Within EAM (force field), cubic Al1 Au2 (Fm-3m, #225) is found to have a mean atomic volume of 18.7 A^3/atom. cubic Co1 Fe3 N4 (P-43m, #215) was studied in LDA, where its mean atomic volume equals 9.0 A^3/atom. Within vdW-DF3-opt1, monoclinic Cu2 Ni3 Pt2 Rh1 (C2/m, #12) is found to have a mean atomic volume of 12.4 A^3/atom. Within MS-B86bl, monoclinic Ru4 Sb1 Y3 (C2/m, #12) is found to have a mean atomic volume of 18.6 A^3/atom. trigonal C1 Ge1 Nb1 Zr1 (P-3m1, #164) was studied in PET-OMat-S (machine-learned potential), where its mean atomic volume equals 15.5 A^3/atom. Within PBEsol, tetragonal Co2 Cu2 Mo1 Nb3 (P4mm, #99) is found to have a mean atomic volume of 14.0 A^3/atom. monoclinic Be3 S2 Se1 (C2/m, #12) was studied in HSE06+D3, where its mean atomic volume equals 16.7 A^3/atom. In the lab, GdCrO4 (I41/amd) shows a volume of 13.66 Å³/atom (diffraction). GdCrO4 (I41/amd) was studied in MACE-MPA-0 (machine-learned potential), where its mean atomic volume equals 14.1 A^3/atom. V4Se3S5 (Cm) was studied in rVV10, where its mean atomic volume equals 18.9 A^3/atom. monoclinic S1 Te2 Zn3 (Cc, #9) was studied in HSE06, where its mean atomic volume equals 25.7 A^3/atom. Within PET-MAD-S 1.6 (machine-learned potential), Au4GaSnSb2 (I4/mmm) is found to have a mean atomic volume of 22.4 A^3/atom. tetragonal Al2 Mg1 Se4 (I-42m, #121) was studied in AM05, where its mean atomic volume equals 25.6 A^3/atom. orthorhombic Al3 Cu2 Ni1 Sc2 Zr1 (Amm2, #38) was studied in r2SCAN, where its mean atomic volume equals 16.2 A^3/atom. Within PBEsol, monoclinic Ag4 Bi1 Ca4 Sb3 (Pm, #6) is found to have a mean atomic volume of 24.4 A^3/atom. tetragonal Ga5 Sn1 Ti4 (P4/m, #83) was studied in r2SCAN, where its mean atomic volume equals 16.2 A^3/atom. monoclinic As2 Sc1 Ti1 (C2/m, #12) was studied in PET-MAD-S 1.6 (machine-learned potential), where its mean atomic volume equals 19.1 A^3/atom. HfZr3Ni4Ge4 (Pm) was studied in r2SCAN, where its mean atomic volume equals 15.4 A^3/atom. Within r2SCAN, PtCu (Pm-3m) is found to have a mean atomic volume of 13.4 A^3/atom. Within LDA, triclinic ordered In<sub>0.75</sub>Ga<sub>0.25</sub>Te<sub>0.75</sub>Se<sub>0.25</sub> (P1, #1) is found to have a mean atomic volume of 26.5 A^3/atom. tetragonal Pd3 Rh1 Sc4 (P4/mmm, #123) was studied in PBEsol, where its mean atomic volume equals 17.1 A^3/atom. Within BEEF-vdW, monoclinic Ag1 Au2 In4 Pd4 Zn1 (Cm, #8) is found to have a mean atomic volume of 18.4 A^3/atom. In experiments on SnO2 (P42/mnm), the volume is 11.92 Å³/atom (diffraction). tetragonal rutile SnO<sub>2</sub> was studied in HSE06, where its mean atomic volume equals 12.1 A^3/atom. monoclinic Hf1 S1 Se1 (C2/c, #15) was studied in HSE06+D3, where its mean atomic volume equals 24.2 A^3/atom. Within PBEsol, Ba2Y2AgAuTe6 (Amm2) is found to have a mean atomic volume of 30.8 A^3/atom. Ti3SnO (Cmcm) was studied in PET-OMat-S (machine-learned potential), where its mean atomic volume equals 15.1 A^3/atom. tetragonal Ca2 Pd2 Sr1 (P4/mbm, #127) was studied in PBEsol, where its mean atomic volume equals 25.7 A^3/atom. Experimentally, Ba2 Cu1 F6 (Cmce) has a volume of 15.09 Å³/atom (diffraction). orthorhombic Ba2 Cu1 F6 (Cmce, #64) was studied in HSE06, where its mean atomic volume equals 15.5 A^3/atom. Within PBEsol, triclinic Cl1 Cu1 I1 (P-1, #2) is found to have a mean atomic volume of 25.6 A^3/atom. Within r2SCAN, rhombohedral As6 Co6 Mn2 Ti1 (R-3, #148) is found to have a mean atomic volume of 14.8 A^3/atom. Within SevenNet-l3i5+D3(BJ) (machine-learned potential), rhombohedral Al1 La1 O6 Y2 (R3, #146) is found to have a mean atomic volume of 12.8 A^3/atom. Within r2SCAN, orthorhombic Ni3 Pt1 Si6 V2 (Fmm2, #42) is found to have a mean atomic volume of 14.0 A^3/atom. FeAu2Ag6 (P-1) was studied in PBEsol, where its mean atomic volume equals 16.2 A^3/atom.